Simulation summary

Formula  Space group  Case  experiment  Functional  Atomic volume [A^3/atom]
A15 PtNb3  Pm-3n  under an applied pressure of 6 GPa  PtNb3 (Pm-3n) at ambient pressure: volume 16.96 Å³/atom (diffraction)  LAK  17.7
hexagonal Si2CGe  P63mc  -  -  DFT (PBE)  15.6
trigonal ZnHgSe2  P3m1  ordered P3m1 structure with 25% unlike-atom pairs  -  r2SCAN meta-GGA  26.1
hexagonal titanium carbide (TiC)  P63/mmc  -  TiC (Fm-3m): volume 10.13 Å³/atom (diffraction)  SCAN  12.0
rhombohedral PtSiCSn  R3m  under an applied pressure of 8 GPa  -  r2SCAN+rVV10  14.5
rock-salt SnSe  Fm-3m  -  volume 27.27 Å³/atom (diffraction)  AM05  26.4
2H-tantalum disulfide  -  -  volume 19.18 Å³/atom (diffraction)  PBE+D3(BJ)  18.5
wurtzite indium phosphide  P63mc  -  InP (F-43m): volume 25.27 Å³/atom (diffraction)  PET-OMat-S (machine-learned potential)  26.4
ferberite (iron tungstate)  -  -  volume 11.26 Å³/atom (diffraction)  MACE-MPA-0 (machine-learned potential)  12.1
orthorhombic CuGdMg4  Cmmm  -  -  PBE+U  22.6
Co4HfNbSi4  Cmmm  -  -  MACE-MPA-0 (machine-learned potential)  13.0
cubic barium chloride  -  -  volume 32.95 Å³/atom (diffraction)  PBE+D3(BJ)  32.6
monoclinic CdPTe3  C2/m  under biaxial strain of -1.5% in the (001) plane  -  PBE+D3(BJ)  29.3
monoclinic Ta2LuYO8  P2  -  -  MACE-MPA-0 (machine-learned potential)  12.6
tetragonal BiSnSbTe4  I-4m2  -  -  MACE-MPA-0 (machine-learned potential)  35.1
monoclinic AlGa2InAs4  Cm  +0.75% [001] uniaxial strain  -  DFT-LDA  23.5